| Formula | Symmetry | Case | Theory | Remark | Result | experiment |
|---|---|---|---|---|---|---|
| IrTe₂ | P-3m1, No. 164 | - | r2SCAN+D3(BJ) | - | unit cell dimension a 3.938 Å; c lattice constant 5.409 Å; crystallographic density Dx 10.23 g/cc; mean nearest-neighbour distance 2.654 Å; shortest bond length from Te to its first coordination sphere 2.654 Å; longest Te–neighbour distance in the first coordination sphere 2.654 Å | a = 3.93 Å (CdI2 type), density 10.3 g/cm³ (X-ray density) |
| In₂ZrN₂S₂ | P-6m2, No. 187 | at 4 GPa | DFT (PBE) | - | unit cell dimension a 3.541 Å; c lattice constant 11.30 Å; crystallographic density Dx 5.586 g/cc; mean nearest-neighbour distance 2.398 Å; shortest bond length from Zr to its first coordination sphere 2.045 Å; longest Zr–neighbour distance in the first coordination sphere 2.045 Å | - |
| BeS | F-43m, No. 216 | on the lattice of BeSe | DFT (PBE) | without LO-TO splitting | highest Γ-point phonon frequency 423 cm⁻¹ | - |
| Nb₂CN | P4/nmm, No. 129 | +3% uniaxial strain along [001] | DFT (PBE) | - | V/N 11.3 Å³ per atom | - |
| ScBa₂TaO₆ | Pmm2, No. 25 | - | PW91 | - | theoretical band gap 1.32 eV | ScBa2TaO6 (Fm-3m): band gap 4.66 eV (powder, diffuse reflectance) |
| Ga₄Al₂N₅P | P3m1, No. 156 | - | PET-OMAD-S (machine-learned potential) | - | E_form -0.73 eV/atom | - |
| tetragonal γ-LiAlO₂ | - | - | optB88-vdW | - | V/N 10.8 Å³ per atom | volume 10.52 Å³/atom (diffraction) |
| SbAsSeTe2 | - | sheet | DFT (PBE) | - | ionization potential 4.96 eV | - |
| WMoO₆ | Pmc2₁, No. 26 | +0.5% uniaxial strain along [010] | rVV10 | - | V/N 12.9 Å³ per atom | - |
| Ti₂GeO₆ | C2, No. 5 | - | MACE-MPA-0+D3(BJ) (machine-learned potential) | - | Hill shear modulus 16.33 GPa; Young's modulus (Voigt–Reuss–Hill average) 35.26 GPa; isotropic Poisson ratio (VRH) 0.080; speed of sound (longitudinal, polycrystalline) 3.487 km/s; transverse elastic wave velocity in the polycrystal 2.356 km/s; elastic Debye temperature θD 300.2 K | - |
| GeSi₇C₈ | R3m, No. 160 | -3% uniaxial strain along [0001] | DFT (PBE) | - | harmonic average of the effective mass of holes over crystal directions 0.595 m₀; strain energy per atom 15.96 meV per atom; σ (uniaxial, tension positive) -16.02 GPa | - |
| Ba₂PbO₄ | I4/mmm, No. 139 | on the lattice of Ba2HfO4 | PW91 | - | theoretical minimum direct band gap 1.451 eV | - |
| VTiGe₂ | P-6m2, No. 187 | - | DFT (PBEsol) | - | E_form -0.35 eV/atom | - |
| alpha-quartz SiO₂ | P3₂21, No. 154 | -1.2% uniaxial strain along [0001] | Tersoff (force field) | - | V/N 13.7 Å³ per atom | unstrained SiO2 (P3221): volume 12.56 Å³/atom (diffraction) |
| Ti2N2O | Cmc21 | -3% biaxial strain in the (100) plane, other dimensions held | DFT (PBEsol) | - | harmonic average of the effective mass of holes over crystal directions 2.360 m₀; strain energy per atom 13.40 meV per atom; mean biaxial stress (tension positive) -3.326 GPa | - |
| Rb₅NaSe₃ | P-62m, No. 189 | - | HSE06@PBE | - | theoretical band gap 1.88 eV | - |
| AuBiS₂ | P3m1, No. 156 | on the lattice of AuBiSe2 | RPBE | - | density of states within about 0.2 eV of the Fermi energy 0.250 states/eV per atom; average Fermi velocity 3.693 10⁵ m/s | - |
| Hf₂ZrTiO₈ | P2, No. 3 | - | DFT (PBE) | doubtful | harmonic average of the effective mass of holes over crystal directions 2.946 m₀ | - |
| CdHg₃SeTe₃ | Pmm2, No. 25 | - | RPBE | doubtful | Hill shear modulus 11.37 GPa; Young's modulus (Voigt–Reuss–Hill average) 30.58 GPa; isotropic Poisson ratio (VRH) 0.345; speed of sound (longitudinal, polycrystalline) 2.709 km/s; transverse elastic wave velocity in the polycrystal 1.319 km/s; elastic Debye temperature θD 132.0 K | - |
| NbMoN2 | P-3m1 | +3% biaxial strain in the (11-20) plane | WC | - | density of states within about 0.2 eV of the Fermi energy 0.427 states/eV per atom | - |
| MgZn3O4 | P3m1 | -0.8% uniaxial strain along [1-100] | DFT-LDA | - | V/N 11.4 Å³ per atom | - |
| Ca₂FeSbO₆ | P2₁/m, No. 11 | +3% biaxial strain in the (100) plane | MACE-MPA-0 (machine-learned potential) | not the ground state | strain energy per atom 17.48 meV per atom; mean biaxial stress (tension positive) 7.357 GPa | - |
| MnSi | P6₃/mmc, No. 194 | started as wurtzite | DFT (PBEsol) | - | V/N 16.1 Å³ per atom | MnSi (P213): volume 11.84 Å³/atom (diffraction) |
| HfZr₇N₈ | I4/mmm, No. 139 | +2% uniaxial strain along [100] | DFT (PBE) | - | density of states within about 0.4 eV of the Fermi energy 0.333 states/eV per atom; strain energy per atom 7.318 meV per atom; σ (uniaxial, tension positive) 9.371 GPa | - |